{"formula": "YGe", "sg": "Pnma", "case": "(100) surface, 3.9 Å film", "xc": "HSE06 hybrid DFT", "theoretical band gap [eV]": 0.00, "measured": "bulk YGe (Cmcm): band gap = 0 eV (metallic, no gap)"}
{"formula": "RbKTlFeO4", "sg": "I-4", "xc": "evGW0@r2SCAN", "remark": "not the ground state", "theoretical band gap [eV]": 1.66}
{"formula": "In2AlPSbAs", "sg": "Pm", "xc": "HSE06 hybrid DFT", "theoretical band gap [eV]": 0.52}
{"formula": "HgGaSbTe", "sg": "R3m", "case": "(11-20) slab, thickness t = 11.1 Å", "xc": "N12-SX", "theoretical band gap [eV]": 1.21}
{"formula": "TiTa2W8", "case": "(001) film, about 14 Å thick (on the ordered crystal's own axes)", "xc": "WC", "theoretical band gap [eV]": 0.00}
{"formula": "Zr5C4N", "sg": "Immm", "case": "(010) surface, 7.0 Å film", "xc": "HSE06 hybrid DFT", "theoretical band gap [eV]": 0.00}
{"formula": "Rb2RhCo2S4", "sg": "Fmmm", "case": "(110) slab, thickness t = 4.9 Å", "xc": "HSE06 hybrid DFT", "theoretical band gap [eV]": 1.36}
{"formula": "CsBiN", "sg": "C2/m", "xc": "HSE06 hybrid DFT", "theoretical band gap [eV]": 0.00}
{"formula": "Ag2Cu7", "sg": "C2/m", "case": "(100) surface, 5.2 Å film", "xc": "HSE06 hybrid DFT", "theoretical band gap [eV]": 0.00}
{"formula": "Ti2VSi3", "sg": "Amm2", "case": "(010) slab, thickness t = 3.7 Å", "xc": "DFT-LDA", "theoretical band gap [eV]": 0.00}
{"formula": "Ta2WMoC4", "sg": "P3m1", "case": "(11-20) slab, thickness t = 5.9 Å", "xc": "r2SCAN+SOC", "theoretical band gap [eV]": 0.00}
{"formula": "fcc palladium", "case": "(311) slab, thickness t = 10.5 Å", "xc": "HSE06 hybrid DFT", "theoretical band gap [eV]": 0.00, "measured": "bulk Pd (Fm-3m): band gap = 0 eV (a metal, no gap)"}
{"formula": "chalcopyrite BeSiAs2", "xc": "r2SCAN0", "theoretical band gap [eV]": 2.47}
{"formula": "In4GaPSb4", "sg": "Cm", "xc": "r2SCAN meta-GGA", "remark": "doubtful: the gap is so narrow that the bands may be crossed or inverted", "theoretical band gap [eV]": 0.06}
{"formula": "W3MoS8", "sg": "Pm", "case": "2D sheet, number of layers: 2", "xc": "TM", "theoretical band gap [eV]": 1.30, "measured": "Mo0.25W0.75S2 (alloy, P63/mmc): band gap = 2.27 eV (1 layer, 300 K, scanning tunnelling spectroscopy)"}
{"formula": "Zn2Si2PAs3", "sg": "C2", "xc": "GGA-PBEsol", "theoretical band gap [eV]": 1.03}
{"formula": "CdHg3Te4", "sg": "R3m", "case": "(11-20) slab, thickness t = 11.5 Å", "xc": "HSE06 hybrid DFT", "theoretical band gap [eV]": 1.19}
{"formula": "Ti4Ge2SnPb", "sg": "P2/m", "xc": "HSE06 hybrid DFT", "theoretical band gap [eV]": 0.00}
{"formula": "HfTaGe", "sg": "I4/mmm", "case": "(100) surface, 7.7 Å film", "xc": "HSE06 hybrid DFT", "theoretical band gap [eV]": 0.00}
{"formula": "BaSrMgS2I2", "sg": "I4mm", "xc": "DFT-LDA", "theoretical band gap [eV]": 2.15}
{"formula": "CaCu2As2", "sg": "P4/nmm", "case": "(100) slab, thickness t = 6.2 Å", "xc": "HSEsol", "theoretical band gap [eV]": 0.00}
{"formula": "LaYAgCu", "sg": "P4mm", "case": "(110) surface, 7.5 Å film", "xc": "HSE06 hybrid DFT", "theoretical band gap [eV]": 0.00}
{"formula": "Pt2Ga2Al", "sg": "P-3m1", "case": "(11-20) slab, thickness t = 12.7 Å", "xc": "HSE06 hybrid DFT", "theoretical band gap [eV]": 0.00}
{"formula": "WSTe", "sg": "R3m", "xc": "GW (G0W0 from r2SCAN)", "theoretical band gap [eV]": 0.80}